At the DFT (PBEsol) level, BaTa2S6 in P-31m, No. 162 shows a volume of 25 Å³ per atom. According to HSE06 hybrid DFT, Ta3W in Cmcm, No. 63 has a volume of 17 Å³ per atom. At the r2SCAN meta-GGA level, LaPt3P in P4mm, No. 99 shows a volume of 18 Å³ per atom. At the MACE-MPA-0 (machine-learned potential) level, Sr2LaFeO6 in Fm-3m (remark: not the ground state) shows a volume of 15 Å³ per atom. At the PET-MAD-S 1.6 (machine-learned potential) level, ScO2 in Immm, No. 71 shows a volume of 11 Å³ per atom. According to HSE06+D3(BJ), HgB2C8As8 in P-3m1, No. 164 has a volume of 25 Å³ per atom. At the DFT (PBEsol) level, CsRbZn2As2 in P-3m1, No. 164 shows a volume of 29 Å³ per atom. At the rMS-RPBEl level, D03 Fe3Ga (P = 6 GPa) shows a volume of 11 Å³ per atom. As measured, Fe3Ga (Pm-3m) at ambient pressure has a volume of 12.67 Å³/atom (diffraction).